barium cerium plutonium oxide Ba2CePuO6 (Fm-3m) | CHGNet 0.3.0+D3(BJ) (machine-learned potential) | volume per atom 17.1 Å^3/atom
CdPb5SeTe5 (P3m1), ε_biax = -2.4% in the (0001) plane | HSE03 | calculated minimum direct band gap 1.002 eV
C4H10N2S4 (P21/c) | HSE06+D3(BJ) | calculated band gap 1.33 eV
manganese hafnium silicide Mn2Hf3Si4 (C2/m) | OFR2 | density of states within about 0.2 eV of the Fermi energy 0.516 states/eV per atom
Al3YB2N6 (P3m1), 10 GPa | r²SCAN | volume per atom 9.5 Å^3/atom
Nb4Ru4CN3 (I4mm) | rMS-RPBEl | density of states within about 0.4 eV of the Fermi energy 0.612 states/eV per atom
ordered Ba0.5Ca0.5Zn (R3m) | HSE | lowest zone-center optical phonon frequency (negative if imaginary) 61.75 cm^-1
Sn2Ca4S3O5 (Pm), ε_biax = -0.5% in the (001) plane | PBE0-1/3 | calculated band gap 3.21 eV
C6H4N2Se (P21/c) | rVV10 | volume per atom 11.8 Å^3/atom; vs observed: volume 12.63 Å³/atom (291 K, diffraction)
HfTi2Zn2Al2 (C2/m), +0.75% biaxial strain in the (001) plane | r2SCAN+SOC (remark: doubtful: the average over energy may be far from the value at the Fermi level itself, and can even change the other way) | density of states within about 0.4 eV of the Fermi energy 0.697 states/eV per atom
SrMgAg4Sn2 intermetallic (R-3m) | r²SCAN | density of states within about 0.2 eV of the Fermi energy 0.269 states/eV per atom
Pt5PdCo6 intermetallic (Immm), (001) plane strained biaxially by +2.4%, remaining dimensions unchanged | GGA-PBEsol | mean nearest-neighbour distance 2.650 Å | shortest Pd nearest-neighbour distance 2.659 Å | longest center-to-vertex distance in the Pd coordination polyhedron 2.688 Å
C3H20N4S10 (Fmm2) | SevenNet-l3i5+D3(BJ) (machine-learned potential) | lowest zone-center optical phonon frequency (negative if imaginary) -27.68 cm^-1
Sn2Sr2SeS3 (I4/mmm) | GGA-PBEsol | E_f -1.31 eV/atom
zinc scandium gallium oxide Zn4ScGaO7 (P63/mmc) | MACE-MPA-0+D3(BJ) (machine-learned potential) | volume per atom 11.8 Å^3/atom
rubidium sodium iron bromide Rb2NaFeBr6 (Immm), magnetic ordering: UUD | B3LYP | calculated band gap 2.46 eV
TaWIr3Co3 intermetallic (Amm2), 20 GPa | r²SCAN | density of states within about 0.2 eV of the Fermi energy 0.374 states/eV per atom | degree of spin polarisation around EF -7.97 % | maximum site-projected spin moment 1.144 μB
lead oxide PbO (P4/nmm) | r2SCAN+rVV10 | crystallographic density Dx 10.05 g/cm3 | mean nearest-neighbour distance 2.223 Å | unit-cell parameter a 3.483 Å | lattice parameter c 6.079 Å | average distance from the Pb site to its 4 nearest neighbors 2.451 Å; vs observed: density 9.3 g/cm³ (litharge (tetragonal)), a = 3.976, c = 5.023 Å (tetragonal)
Hf2Br5Cl (Amm2) | HISS | calculated minimum direct band gap 1.137 eV
Pd7Cu intermetallic (Fm-3m) | GFN1-xTB (tight binding) | Voigt–Reuss–Hill shear modulus 16.80 GPa | Hill-averaged Young's modulus 48.47 GPa | C11 155.5 GPa | C12 131.7 GPa | C44 21.19 GPa | Poisson's ratio (Voigt–Reuss–Hill average) 0.442
Ga2CuIr2FeTi2 (I-4) | DFT-LDA (remark: doubtful: it includes the strain energy of another functional's geometry) | ΔE relative to the P-4m2 ordered structure (100% unlike pairs) 17.64 meV per atom
mercury zinc telluride HgZn5Te6 (P3m1) | GLLB-SC | electron band mass 0.07 mₑ
rubidium potassium phosphide RbK2P (Pm-3m) | SevenNet-l3i5 (machine-learned potential) | E_f -0.09 eV/atom
CaCo3CuB (P6/mmm) | r²SCAN | density of states within about 0.4 eV of the Fermi energy 0.742 states/eV per atom | degree of spin polarisation around EF -59.75 % | maximum site-projected spin moment 1.083 μB
calcium indium bromide CaInBr3 (R3m), using the CaInCl3 cell parameters | GGA-PBEsol | Voigt–Reuss–Hill shear modulus 7.26 GPa | Hill-averaged Young's modulus 20.40 GPa | C11 47.03 GPa | C12 31.15 GPa | C13 33.34 GPa
chromium telluride Cr5Te4 (I4/m), using the Ti5Te4 cell parameters | r²SCAN (remark: doubtful) | calculated band gap 0.00 eV
RuPtNi4Si6 (Pmm2) | SevenNet-l3i5 (machine-learned potential) (remark: doubtful: it relaxed to a cell whose proportions differ from the given one's by over 8%) | volume per atom 12.2 Å^3/atom
nickel boride Ni2B (I4/mcm), uniaxial strain ε = +0.5% along [001] | mBEEF | volume per atom 8.5 Å^3/atom; vs observed: unstrained Ni2B (I4/mcm): volume 8.82 Å³/atom (diffraction)
Ti2Zr2O (P4/mmm), +0.8% biaxial strain in the (110) plane | LAK | volume per atom 17.6 Å^3/atom
Xe (Fmmm) | PET-OMat-S+D3(BJ) (machine-learned potential) | volume per atom 68.3 Å^3/atom
lithium strontium gold oxide LiSr2AuO4 (P4/mmm) | DFT-LDA | bulk modulus 108 GPa
niobium molybdenum tungsten sulfide Nb2MoWS10 (P-4m2) | r²SCAN | E_f -0.55 eV/atom